Experiment gives ZrGeTe (P4/nmm) a volume of 21.42 Å³/atom (diffraction). When tetragonal ZrGeTe [P4/nmm, #129] is calculated with rev-vdW-DF2, the atomic volume is 21.7 A^3/atom. We ran r²SCAN on orthorhombic Ti₂ZnAl₃ [Cmmm, #65] and found that its atomic volume is 15.5 A^3/atom. When tetragonal YCu₄Au₈ [I4/mmm, #139] is calculated with r²SCAN, the atomic volume is 16.6 A^3/atom. When triclinic TcSi₇O₁₆ [P1, #1] is calculated with r²SCAN, the atomic volume is 15.4 A^3/atom. As measured, Fe2TeO6 (P42/mnm) has a volume of 10.71 Å³/atom (diffraction). We ran r²SCAN on trirutile Fe₂TeO₆ and found that its atomic volume is 10.8 A^3/atom. Experiment gives PbCl2 (Pnma) a volume of 25.91 Å³/atom (diffraction). When cotunnite (PbCl2) [Pnma] is calculated with r2SCAN+rVV10, the atomic volume is 25.8 A^3/atom. When orthorhombic Li₅Cu₄P₆ [Immm, #71] is calculated with r²SCAN, the atomic volume is 14.1 A^3/atom. When orthorhombic LaCr₂B₆ [Immm, #71] is calculated with r²SCAN, the atomic volume is 9.7 A^3/atom. We ran r²SCAN on hexagonal Sr₂Pt₃In₄ [P6̄2m, #189] and found that its atomic volume is 23.7 A^3/atom. We ran r2SCAN+rVV10 on tetragonal In₄SnSb₄ [I4/m, #87] and found that its atomic volume is 27.8 A^3/atom. We ran r2SCAN+rVV10 on full-Heusler Ni₂MnAl and found that its atomic volume is 11.9 A^3/atom. When triclinic Cu₂₃MnO₂₄ [P1̄, #2] is calculated with r2SCAN+U, the atomic volume is 10.8 A^3/atom. We ran r2SCAN+rVV10 on cubic MgCuIn [F4̄3m, #216] and found that its atomic volume is 19.7 A^3/atom. We ran r²SCAN on trigonal AuAl₃₅N₃₆ [P3m1, #156] and found that its atomic volume is 10.5 A^3/atom. We ran r2SCAN+rVV10 on NdCo4Sn6 [I-42m] and found that its atomic volume is 18.9 A^3/atom. We ran r2SCAN+rVV10 on HgMoN2 [P63/mmc] and found that its atomic volume is 12.5 A^3/atom. We ran r2SCAN+rVV10 on triclinic CuI₃ [P1̄, #2] and found that its atomic volume is 33.8 A^3/atom. When Ti2Al [P63/mmc] is calculated with r²SCAN, the atomic volume is 16.4 A^3/atom. When Bi2PdO4 (P4/ncc) is measured, the volume is 15.68 Å³/atom (diffraction). We ran r²SCAN on tetragonal Bi₂PdO₄ [P4/ncc, #130] and found that its atomic volume is 15.9 A^3/atom. When monoclinic Hf₃ZrO [C2/m, #12] is calculated with r²SCAN, the atomic volume is 18.5 A^3/atom. When monoclinic BaCaGaF₇ [P2₁/c, #14] is calculated with r²SCAN, the atomic volume is 13.9 A^3/atom. When cubic Sc₃ZrO₆ [Ia3̄, #206] is calculated with r2SCAN+rVV10, the atomic volume is 12.2 A^3/atom. We ran r²SCAN on CuGaSnS4 [I-4] and found that its atomic volume is 22.0 A^3/atom. We ran r²SCAN on BaAlH5 [Pmn21] and found that its atomic volume is 14.0 A^3/atom. When tetragonal BaAu₄Al₄ [I4/m, #87] is calculated with r²SCAN, the atomic volume is 21.1 A^3/atom. When BaGe (Cmcm) is measured, the volume is 32.45 Å³/atom (diffraction). We ran r2SCAN+rVV10 on orthorhombic BaGe [Cmcm, #63] and found that its atomic volume is 32.4 A^3/atom. In experiments on AgF (Fm-3m), the volume is 14.89 Å³/atom (diffraction). When NaCl-type AgF (nonmagnetic calculation) is calculated with r²SCAN, the atomic volume is 14.9 A^3/atom. We ran r²SCAN on rhombohedral TlCu₃Se₃ [R3̄, #148] and found that its atomic volume is 22.5 A^3/atom. We ran r2SCAN+U+rVV10 on rhombohedral SrNi₄O₈ [R3̄m, #166] and found that its atomic volume is 12.6 A^3/atom. We ran r²SCAN on orthorhombic La₇Tl₃N₂ [Cmmm, #65] and found that its atomic volume is 27.8 A^3/atom. When BeHf6N4 [C2/m] is calculated with r²SCAN, the atomic volume is 13.3 A^3/atom. When trigonal LiZnInF₆ [P321, #150] is calculated with r2SCAN+rVV10, the atomic volume is 11.5 A^3/atom.